[PBEsol] (001) Ti₂VC₃ surface in Immm, d_slab = 18.0 Å: density of states N(E) averaged over approximately EF ± 0.2 eV = 0.350 states/eV per atom
[SevenNet-l3i5 (machine-learned potential)] CoAgCu₃ in Imm2 (remark: without LO-TO splitting): highest-frequency Γ mode without LO–TO splitting = 243 cm-1
[LDA] ScGa₄Al₃N₈ in Pm, neutral v_Al (site 3 of 3), supercell size: 32 atoms: theoretical HOMO-LUMO energy gap ΔEHL = 0.194 eV
[PBE] Sn2GeSi in P3m1, (11-20) surface, 8.6 Å film, hydrogen-capped: z_max − z_min of the non-H nuclei in the slab = 6.874 Å, minimum interatomic distance excluding H atoms = 2.449 Å
[PET-OMat-S (machine-learned potential)] Ni₃Cu₃Sn₂ in Pm: enthalpy of formation = -0.1 eV per atom
[PBE] orthorhombic-I HfO2 in Pbca: mean atomic volume = 11 Å³ per atom; vs measured: volume = 11.04 Å³/atom (diffraction)
[PBEsol] InAl₂GaO₆ in R3: mean atomic volume = 10 Å³ per atom
[PBEsol] HfZr3C3N in R3m, neutral C vacancy (site 2 of 3), 32-atom cell: density of states N(E) averaged over approximately EF ± 0.4 eV = 0.228 states/eV per atom
[HSE06@PBE] (010) LiCaN surface in Pnma, d_slab = 5.4 Å: conduction band minimum below the vacuum level = 2.5 eV
[MACE-MPA-0 (machine-learned potential)] Al2NP in P3m1, O substituting for N, 1 in 9: ΔE_sub = -2.1 eV
[rev-vdW-DF2] Ge₂SSe in Pmc2₁, nanosheet, number of layers: 2: theoretical E_gap = 1.1 eV; vs measured: bulk Ge2SSe (alloy, Pnma): band gap = 1.28 eV (optical absorption)
[PBE+D3(BJ)] HfTiSe₂Te₂ in P3m1, neutral Te_Se (next to 3 Ti), 24-atom cell, chemical potentials of the pure elements: ΔEf = 0.7 eV
[PBE] (11-20) HgSnNP surface in P3m1, d_slab = 7.9 Å: valence band maximum below the vacuum level = 5.2 eV
[PBEsol] Hf₂GeSi₃N₈ in Pm: mean atomic volume = 13 Å³ per atom
[PET-OMAD-S (machine-learned potential)] AgCu2Sn in P21/m, (010) surface, 8.7 Å film: surface energy σ = 0.9 J/m²
[r²SCAN+D3(BJ)] (110) zinc-blende BP surface in F-43m, d_slab = 6.4 Å: conduction band minimum below the vacuum level = 5.1 eV